Computed values

tetragonal Ti2TaNbGe2 (space group P-4m2) was studied in DFT (PBEsol), where its formation energy equals -0.5 eV per atom.
Within PET-OMAD-S (machine-learned potential), hexagonal KCdP (space group P6_3/mmc) is found to have a softest optical mode frequency at q = 0 (negative if unstable) of 46.10 cm^-1, a κ_l,avg (300 K) of 1.935 W/mK, a lattice thermal conductivity κ_⊥ (normal to c) at 300 K of 2.479 W/mK, a c-axis component of the lattice thermal conductivity tensor at 300 K of 0.846 W/mK and an average κ_L at 300 K (isotopically pure) of 1.961 W/mK.
Within TM, tetragonal Ag2Al3 (space group I4/mmm) (on the lattice of Ru2Al3) is found to have a D(E) averaged from about 0.2 eV below to about 0.2 eV above E_F of 0.418 states/eV per atom.
Within HSE06 hybrid DFT, rhombohedral Ni3B (space group R-3c) is found to have a mean atomic volume of 10 Å³ per atom. In the lab, Ni3B (Pnma) shows a volume of 9.48 Å³/atom (293 K, diffraction).
rhombohedral Pb6CdSTe6 (space group R3m) (-0.75% biaxial strain in the (0001) plane) was studied in HSE06 hybrid DFT, where its mean atomic volume equals 32 Å³ per atom.
Within DFT (PBEsol), tetragonal NbP (space group I4_1md) is found to have a theoretical E_g of 0.0 eV. When it is measured, the band gap is 0 eV (a metal, no gap).
Within DFT (PBEsol), hexagonal Pt2B (space group P6_3/mmc) is found to have a formation energy of -0.2 eV per atom.
Within SG4, CsLaO2 (space group R-3m) is found to have a mean atomic volume of 21 Å³ per atom.
cubic ScPtAgIn (space group F-43m) was studied in MACE-MPA-0 (machine-learned potential) (remark: without LO-TO splitting), where its top zone-centre optical mode equals 182 cm^-1.
Within r2SCAN meta-GGA, orthorhombic ZrMoN2 (space group Amm2) is found to have a mean atomic volume of 11 Å³ per atom.
orthorhombic Ba2SrO3 (space group Immm) was studied in r2SCAN meta-GGA, where its electron effective mass m* equals 0.51 m_0.
orthorhombic Pt2CuZn (space group Cmmm) was studied in r2SCAN meta-GGA, where its room-temperature resistivity equals 4 μΩ cm.
rhombohedral Li4NCl (space group R-3m) (+1% biaxial strain in the (0001) plane) was studied in rev-vdW-DF2 (remark: doubtful), where its reciprocal of the direction-averaged inverse hole effective mass equals 0.959 m_0.
Within r2SCAN meta-GGA, monoclinic MgCu2GeSe3Te (space group Cm) is found to have a mean atomic volume of 24 Å³ per atom.
stannite-type Cu2HgSnSe4 (+1.5% uniaxial strain along [110]) was studied in N12, where its E(ε) − E(0) equals 0.949 meV atom⁻¹ and its σ_uniaxial (tensile > 0) equals 0.909 GPa.
orthorhombic Hf2Sn (space group Fmmm) was studied in r2SCAN meta-GGA, where its mean atomic volume equals 22 Å³ per atom.
orthorhombic InGaS2Se (space group Cmc2_1) was studied in SevenNet-0+D3(BJ) (machine-learned potential), where its formation energy equals -0.7 eV per atom.
Within DFT-LDA, trigonal SnSi5C6 (space group P3m1) is found to have an electron effective mass m* of 0.45 m_0.
Within DFT (PBEsol), alpha-CuGaO2 (at 10 GPa) is found to have a mean atomic volume of 10 Å³ per atom. When CuGaO2 (R-3m) at ambient pressure is measured, the volume is 11.32 Å³/atom (diffraction).
monoclinic VSeBr (space group P2_1/m) was studied in DFT-LDA, where its largest local spin magnetic moment μ_spin equals 1.720 μ_B.
Within r2SCAN meta-GGA, Y6In2GaP3 (space group C2/m) is found to have a min. Y–1NN distance of 2.767 Å and a maximum distance from Y to its first-shell neighbors of 3.200 Å.
Within optPBE-vdW, Na2Mg2AsSb (space group P4mm) is found to have an elastic modulus C13 of 16.81 GPa, an elastic modulus C33 of 58.13 GPa, an elastic modulus C44 of 15.25 GPa, a Poisson's ratio (Voigt–Reuss–Hill average) of 0.251, a speed of sound (longitudinal, polycrystalline) of 4.184 km/s and a polycrystalline shear wave velocity of 2.414 km/s.
Within optB86b-vdW, tetragonal ZnRhIn2 (space group P4/mmm) (remark: doubtful: it includes the strain energy of another functional's geometry) is found to have a formation energy of -0.1 eV per atom.
Within evGW0@r²SCAN, Th3P4-type Ti3N4 (space group I-43d) is found to have a theoretical E_g of 0.9 eV. When Ti3N4 (phase not stated) is measured, the optical gap is 0.93 eV.